| Crystal | Space group | System | experimental value | Theory | Remark | Result |
|---|---|---|---|---|---|---|
| CdInAlTe₄ | I4̄, tetragonal | - | - | HSEsol | - | net moment 0.00 μB/atom |
| Na₄NH₂(NH₂) | Cm, monoclinic | - | - | HSE06 hybrid DFT | - | calculated band gap 2.23 eV |
| GdInO3 | Pnma | - | - | r2SCAN meta-GGA | - | net moment 0.00 μB/atom |
| BeB2C2 | Pmmn | compare: mixture | - | DFT-LDA | - | volume in LDA 7.51 Å³ per atom; formation energy in LDA -0.111 eV per atom |
| ordered MnSe₀.₅S₀.₅ | P6̄m2, hexagonal | - | - | r²SCAN+rVV10 | - | largest altermagnetic splitting 1.04 eV; mean altermagnetic splitting 0.216 eV; lead of the best altermagnetic order over the best other 59.0 meV per magnetic atom |
| Ni₂BeSi | Fm3̄m, cubic | - | - | DFT (PBE) | - | energy of formation -0.52 eV/atom |
| Y₂Hf₃Os₂Ir₃ | P4/mmm, tetragonal | - | - | DFT (PBE) | - | volume 18.6 Å³/atom |
| Ac₂FeCrO₆ | R3̄, rhombohedral | - | - | r²SCAN+U | - | lead of parallel spins with both orders on one structure -17.2 meV per magnetic atom; change of the lead of parallel spins for each 1% more volume 2.01 meV per magnetic atom; excess volume of parallel spins over the opposed order 0.28 %; size of the moments with parallel spins over that in the opposed order 1.02; size of the change in the lead of parallel spins for 1% more volume 2.01 meV per magnetic atom; size of the change of volume that would bring the two orders level 7.5 % |
| LiGd4O2N3 | C2/m | - | - | r2SCAN meta-GGA | - | volume 14.8 Å³/atom |
| LiFeS2 | I-42d | - | - | r2SCAN meta-GGA | - | net moment 0.00 μB/atom |
| Lu₃Mn₂CoSi₃ | P4/nmm, tetragonal | - | - | r2SCAN meta-GGA | - | energy of formation -0.66 eV/atom |
| Na2Fe3O4N | P21 | - | - | r2SCAN meta-GGA | - | largest atomic moment 3.46 μB; magnetisation 0.00 T; lead of parallel spins over the best other order -539.4 meV per magnetic atom |
| chalcopyrite CdGeP2 | I-42d | - | band gap 1.72 eV (chalcopyrite, 300 K, direct, undoped) | HSEsol | - | calculated band gap 1.77 eV |
| Zr₂Re₃Fe | P6₃/mmc, hexagonal | - | - | r2SCAN meta-GGA | - | largest atomic moment 2.75 μB; magnetisation 0.00 T; size of the spin polarisation at Fermi level 0.0 %; lead of parallel spins over the best other order -68.3 meV per magnetic atom |
| BaSrFe₄O₈ | P312, trigonal | - | BaSrFe4O8 (P-31m): volume 14.83 Å³/atom (diffraction) | r²SCAN+U | - | volume 15.8 Å³/atom |
| LiAlSi₂O₆ | Ibam, orthorhombic | - | LiAlSi2O6 (C2/c): volume 9.71 Å³/atom (293 K, diffraction) | r2SCAN meta-GGA | - | volume 12.7 Å³/atom |
| CuBS₂ | P4̄m2, tetragonal | - | CuBS2 (I-42d): optical gap 3.61 eV (at an unstated temperature, by diffuse reflectance, on a powder) | r²SCANh | - | calculated least direct gap 1.79 eV; density 4.08 g/cm³; energy above competing phases 97 meV/atom |
| HfTa₃Te₆ | Cm, monoclinic | - | - | optB86b-vdW | - | density 9.25 g/cm³; states at Fermi level 0.57 per eV per atom |
| Tm₂CuO₄ | Cmce, orthorhombic | - | - | r2SCAN meta-GGA | 4f levels left out | calculated least direct gap 1.24 eV |
| Nd₃Pd₃Bi₄ | P4̄m2, tetragonal | - | - | r2SCAN meta-GGA | - | volume 26.5 Å³/atom |
| ZrO₂ | Cmcm, orthorhombic | - | ZrO2 (P21/c): volume 11.70 Å³/atom (diffraction) | DFT (PBE) | - | volume 22.5 Å³/atom |
| TiTcSi | P4/nmm | - | - | r2SCAN meta-GGA | - | energy of formation -0.51 eV/atom |
| MnCo₄Al₃ | Im3̄m, cubic | - | - | DFT (PBE) | - | volume 11.6 Å³/atom |
| Lu₃Pd₃Tl₂Ga | Amm2, orthorhombic | - | - | r2SCAN meta-GGA | - | net moment 0.00 μB/atom |
| Ga₄Si₇Se₄ | C2, monoclinic | - | - | DFT (PBE) | - | net moment 0.00 μB/atom |
| Na₂HgIn₃ | P3m1, trigonal | - | - | r2SCAN meta-GGA | - | energy of formation -0.23 eV/atom |
| NaSi2BO6 | I-4 | - | - | r2SCAN meta-GGA | - | density 2.58 g/cm³; energy above competing phases 66 meV/atom; cohesive energy 6.11 eV/atom |
| Ti₂WB₂C₂ | P6̄m2, hexagonal | - | - | r²SCAN+rVV10 | - | density 8.16 g/cm³; energy above competing phases 104 meV/atom; cohesive energy 7.35 eV/atom; states at Fermi level 0.54 per eV per atom |
| NbPb7S2 | P-6m2 | - | - | r²SCAN+rVV10 | - | energy of formation -0.40 eV/atom |
| Ni₅Rh₄Pt | I4₁/a, tetragonal | - | - | r2SCAN meta-GGA | - | density 11.87 g/cm³; energy above competing phases 28 meV/atom; cohesive energy 5.08 eV/atom; states at Fermi level 1.08 per eV per atom |
| LuIr3 | Pm-3m | - | - | r2SCAN meta-GGA | - | net moment 0.00 μB/atom |
| (H₃O)K₃(HSO₄)₄ | P1, triclinic | - | - | r²SCAN+rVV10 | - | energy of formation -1.54 eV/atom |